Simulation summary

* C12H14N2O2Se4 (space group P2_1/c), on the lattice of C12H14N2O2S4: DSH+SOC calculated direct band gap 2.627 eV
* strontium zirconate (space group Pnma), +1% biaxial strain in the (100) plane: PBE0 calculated direct band gap 6.038 eV
* Ti2MoS2Se4 (space group P3m1), on the lattice of Nb2MoS2Se4: r2SCAN+rVV10 (remark: doubtful: the gap is so narrow that the bands may be crossed or inverted) calculated direct band gap 0.809 eV
* C6H8FNTe2 (space group P4_1): HSE06+D3 calculated direct band gap 2.672 eV
* As3BiSe6 (space group P2_1/m), +0.75% biaxial strain in the (001) plane: B3LYP calculated direct band gap 1.729 eV
* alpha-SnS (space group Pnma): LC-ωPBE calculated direct band gap 5.926 eV; vs lab value: smallest direct gap = 1.3 eV (orthorhombic, approximate)
* acetonitrile (space group P2_1/c), at 6 GPa: HSE06+D3(BJ) calculated direct band gap 7.648 eV, direction-averaged hole mass mh (harmonic mean) 2.402 m0
* Ca4O6Pd (space group R-3c): HSE06@PBE calculated direct band gap 3.638 eV
* C4H6 (space group C2/m): HSE06+D3(BJ) calculated direct band gap 6.314 eV
* Ga4Al2PSb5 (space group R3), -4.5% biaxial strain in the (10-10) plane, other dimensions held: HSE06 calculated direct band gap 0.678 eV, energy relative to the unstrained structure 56.00 meV atom⁻¹, average in-plane stress (tensile positive) -7.739 GPa
* α-lead(II) oxide (space group P4/nmm): MN15 calculated direct band gap 4.932 eV; vs lab value: smallest direct gap = 2.84 eV (300 K, optical absorption)
* Mg3Se8V2 (space group R-3m): HSE06 calculated direct band gap 1.070 eV
* C6H2Br4 (space group P2_1/c): HSE06+D3(BJ) calculated direct band gap 4.482 eV
* Al2S2Se3 (space group Cm), +2% uniaxial strain along [010]: r2SCAN0 calculated direct band gap 3.889 eV
* AlGa5N4P2 (space group R3): HSE06 calculated direct band gap 1.426 eV
* Pb5S2Se4Sn (space group C2/m): HSE06 calculated direct band gap 0.518 eV